crystal, space group, method, result, observed
monoclinic Rb2KInF6, -, r2SCAN, net magnetic moment μ 0.00 μ_B/atom, -
ZnBe2MoN4, No. 82, the RPA on the volume (on PBEsol's orbitals), volume in the random-phase approximation 9.90 Å3/atom, -
Tl2HgTiTe4, I-42m, r²SCAN+rVV10, shear modulus 14 GPa; modulus of elasticity in tension 35 GPa, -
FeTiO3, No. 1, r²SCAN+U, volumetric mass density 4.76 g/cm³; energy relative to the most stable decomposition products 62 meV per atom, FeTiO3 (R-3): density 4.72 g/cm³
RbCrCl3, No. 127, r²SCAN+U, net magnetic moment μ 0.80 μ_B/atom, -
Cs2Sr(O2)2, No. 122, HSE06, calculated minimum direct energy gap 4.44 eV, -
NaY(CO3)2, No. 115, r2SCAN, volumetric mass density 2.16 g/cm³; energy relative to the most stable decomposition products 25 meV per atom; atomisation energy per atom 6.00 eV per atom, -
Li2PdO2, I4/mmm, r2SCAN, average volume per atom 9.7 Å3/atom, Li2PdO2 (Immm): volume 10.41 Å³/atom (diffraction)
Fe3Al2Si3, P-1, r²SCAN+rVV10, average volume per atom 11.9 Å3/atom, "volume 12.54 Å³/atom (293 K, diffraction)"
BaTe, No. 216, r2SCAN, volumetric mass density 3.67 g/cm³; energy relative to the most stable decomposition products 329 meV per atom; atomisation energy per atom 3.94 eV per atom, BaTe (Fm-3m): cohesive energy 707 kJ/mol (heats of formation); BaTe (phase not stated): density 5.13 g/cm³ (cubic)
LiF·2H2O, P41212, r²SCAN+rVV10, average volume per atom 8.6 Å3/atom, -
Lu3NiPd2Ga3, P-62m, r2SCAN, calculated band-gap energy 0.00 eV, -